DFT results

r2SCAN+rVV10 run on Ag1 S1 Tl1 (space group P2_1/m) finished: average volume per atom = 24 Å3/atom
GGA-PBE run on Be1 Co1 Si1 Tb1 (space group Cmcm) finished: average volume per atom = 15 Å3/atom
r2SCAN+D4 run on SbOCl3 (space group P-1) finished: average volume per atom = 24 Å3/atom
r²SCAN run on K2 Pd1 Te2 (space group Immm) finished: average volume per atom = 33 Å3/atom
r²SCAN run on Cu4 Eu1 O4 Sr1 (space group I-4m2) finished: average volume per atom = 14 Å3/atom
r²SCAN run on Na4 O5 W1 (space group I4/m), spin-unpolarized finished: average volume per atom = 12 Å3/atom
r²SCAN run on La2 Pt4 Rh1 Si3 (space group Ibam) finished: average volume per atom = 18 Å3/atom
r²SCAN run on I2 Sr1 (space group Fm-3m) finished: average volume per atom = 43 Å3/atom; vs lab value: I2 Sr1 (Pbca): volume 41.18 Å³/atom (diffraction)
r2SCAN+D3 run on CuI (space group P4/nmm) finished: average volume per atom = 26 Å3/atom; vs lab value: CuI (F-43m): volume 27.74 Å³/atom (diffraction)
HSE06 run on Cu3AsS4 (space group I-42m) finished: average volume per atom = 18 Å3/atom; vs lab value: Cu3AsS4 (Pmn21): volume 18.37 Å³/atom (diffraction)
GGA-PBE run on Ba1 F6 Ge1 (space group R-3m) finished: average volume per atom = 28 Å3/atom
r²SCAN run on Hf9 Re2 U3 (space group P6_3/mmc) finished: average volume per atom = 21 Å3/atom
r2SCAN+rVV10 run on Ag2 Mn1 Te2 (space group Ibam) finished: average volume per atom = 23 Å3/atom
r2SCAN+rVV10 run on delta-Mg(BH4)2 finished: average volume per atom = 8 Å3/atom
GGA-PBE run on vacancy-ordered double perovskite Rb2PtBr6 (space group Fm-3m) finished: average volume per atom = 35 Å3/atom
r²SCAN run on Cs1 F8 I1 (space group I4mm) finished: average volume per atom = 17 Å3/atom